C40 TaGe2: theory against experiment

### Band gap
| source | value | notes |
|---|---|---|
| r2SCAN | 0.00 eV | calculated |
| OFR2 | 0.00 eV | calculated |
| SCAN | 0.00 eV | calculated |
| mBEEF | 0.00 eV | calculated |
| MVS | 0.00 eV | calculated |
| AM05 | 0.00 eV | calculated |
| HSE06 | 0.00 eV | calculated |
| LDA | 0.00 eV | calculated |
| PBEsol | 0.00 eV | calculated |
| TM | 0.00 eV | calculated |
| optB88-vdW | 0.00 eV | calculated |
| experiment | 0 eV | C40, a metal, no gap |

### Volume
| source | value | notes |
|---|---|---|
| PET-MAD-S 1.6 (machine-learned potential) | 15.92 Å³/atom | calculated |
| PET-OMat-S (machine-learned potential) | 16.46 Å³/atom | calculated |
| SCAN | 15.71 Å³/atom | calculated |
| r2SCAN | 16.03 Å³/atom | calculated |
| LDA | 15.47 Å³/atom | calculated |
| OFR2 | 15.85 Å³/atom | calculated |
| HSE06 | 15.96 Å³/atom | calculated |
| PBEsol | 15.81 Å³/atom | calculated |
| mBEEF | 15.54 Å³/atom | calculated |
| optB88-vdW | 16.85 Å³/atom | calculated |
| experiment | 15.79 Å³/atom | diffraction |

### Lattice constant a
| source | value | notes |
|---|---|---|
| r2SCAN | 4.971 Å | calculated |
| PBEsol | 4.942 Å | calculated |
| experiment | 4.95 Å | hexagonal |
| experiment | 4.96 Å | C40 |